First-principles data

BaI₄V (P2/m, monoclinic)
functional: HSE06+D3(BJ)
calculated bandgap: 3.29 eV

MoFeIr2 (P4/mmm), -1.2% uniaxial strain along [001]
functional: r²SCAN+SOC
calculated bandgap: 0.00 eV

ordered LaInO₂I₁.₅Br₀.₅ (I4mm, tetragonal)
functional: GW (G0W0 from HSE06)
calculated bandgap: 1.95 eV

Cu₂HgSe₄Si (I4̄2m, tetragonal)
functional: GGA-PBEsol
calculated bandgap: 0.00 eV

Zr2WRu3Si3 (Amm2)
functional: OFR2
calculated bandgap: 0.00 eV

L10 AuCu (P4/mmm), +0.8% uniaxial strain along [110]
functional: HSE
calculated bandgap: 0.00 eV

alpha-N (Pa3̄, cubic)
functional: DD-PBE0
calculated bandgap: 14.72 eV
measured: N2 (Pa-3): optical gap = 8.5 eV (film, 6 K, VUV absorption)

FeGaLa₃S₇ (P6₃, hexagonal), no spin
functional: HSE
calculated bandgap: 2.95 eV

BFeY (P4/nmm, tetragonal), +2% biaxial strain in the (001) plane
functional: r²SCAN+rVV10
remark: doubtful: it relaxed to a cell whose proportions differ from the given one's by over 8%
calculated bandgap: 0.00 eV

Ni₃VZr₂ (R3̄m, rhombohedral)
functional: r²SCAN+rVV10
calculated bandgap: 0.00 eV

Hf2TiPd4P4 (Pm), -0.75% uniaxial strain along [001]
functional: r²SCAN
calculated bandgap: 0.00 eV

Li2Ti7Nb6O30 (P3), -1.5% uniaxial strain along [1-100]
functional: DD-PBE0
calculated bandgap: 4.10 eV